Simulation summary

DFT-r2SCAN gives Al2NaGe (P4/nmm) a volume of 19.7 Å³/atom.
DFT-r2SCAN gives Nb2SrKO6 (Fm-3m) a volume of 12.9 Å³/atom.
DFT (LDA) gives MoTa2SnS6 (P-6m2) a volume of 18.4 Å³/atom.
DFT-r2SCAN predicts that WBa2O5 (Pnma) has a volume of 15.3 Å³/atom.
DFT-r2SCAN predicts that SrCd4Ge3 (P4/mmm) has a volume of 23.7 Å³/atom.
DFT-r2SCAN gives Au9Y (P4/m) a volume of 18.4 Å³/atom.
r2SCAN+rVV10 gives K2GeF6 (P-3m1) a volume of 13.5 Å³/atom. In the lab, K2GeF6 (P-3m1) shows a volume of 14.13 Å³/atom (diffraction).
r2SCAN+rVV10 gives Sn(NH3)2Br2 (Fmm2) a volume of 14.6 Å³/atom.
DFT-r2SCAN gives defect chalcopyrite HgGa2S4 (I-4) a volume of 22.9 Å³/atom. In the lab, it shows a volume of 22.21 Å³/atom (diffraction).
DFT-r2SCAN gives Rh3Se8 (R-3) a volume of 19.8 Å³/atom. In experiments on Rh3Se8 (R-3), the volume is 19.29 Å³/atom (diffraction).
r2SCAN+rVV10 predicts that Cu2NaP2 (I4/mmm) has a volume of 14.7 Å³/atom.
r2SCAN+rVV10 gives Cs3Ni2P2 (C2/m) a volume of 28.0 Å³/atom.
DFT-r2SCAN gives Y4CS3 (I4/mmm) a volume of 20.2 Å³/atom.
DFT-r2SCAN gives Ga4Ge3O12 (C2/m) a volume of 10.2 Å³/atom.
r2SCAN+rVV10 gives AgK2Sb (P6_3/mmc) a volume of 31.6 Å³/atom. In experiments on AgK2Sb (C2221), the volume is 33.97 Å³/atom (diffraction).
DFT-r2SCAN predicts that LuCsF4 (Cmcm) has a volume of 21.2 Å³/atom.
DFT-r2SCAN predicts that B2 AgMg (Pm-3m) has a volume of 18.0 Å³/atom. Measurements on it find a volume of 17.64 Å³/atom (diffraction).
DFT-r2SCAN gives WSr2O5 (Pna2_1) a volume of 13.8 Å³/atom.
r2SCAN+rVV10 predicts that Fe3U3Sb4 (I-43d) has a volume of 21.2 Å³/atom.
vdW-DF-cx gives ReO2F (Imma) a volume of 14.1 Å³/atom.
DFT-r2SCAN predicts that CaYb2Ga2H2 (I4/mmm) has a volume of 18.4 Å³/atom.
DFT-r2SCAN gives CuHf2S4 (Fd-3m) a volume of 19.6 Å³/atom.
DFT-r2SCAN predicts that In4NiLa (Cmcm) has a volume of 23.0 Å³/atom. When In4NiLa (Cmcm) is measured, the volume is 22.78 Å³/atom (diffraction).
DFT-r2SCAN gives BaCl2O4 (C2/m) a volume of 17.4 Å³/atom.
DFT-r2SCAN predicts that GaAg2LiF6 (Fm-3m) has a volume of 11.6 Å³/atom.
r2SCAN+rVV10 gives Sc3AlO (P63/mmc) a volume of 16.8 Å³/atom.
DFT-r2SCAN gives Mo3Li3Na4O12Cl (P-43n) a volume of 17.5 Å³/atom.
DFT-r2SCAN gives PtIr8Rh (P4/m) a volume of 14.2 Å³/atom.
vdW-DF-cx predicts that SnPb2Cl6 (P-62m) has a volume of 24.4 Å³/atom.
DFT-r2SCAN predicts that Ta3TiS8 (P-3m1) has a volume of 20.4 Å³/atom.
DFT-r2SCAN predicts that AgNaH2S2 (P3m1) has a volume of 19.1 Å³/atom.
DFT-r2SCAN predicts that LiPdSb (Cmcm) has a volume of 19.2 Å³/atom.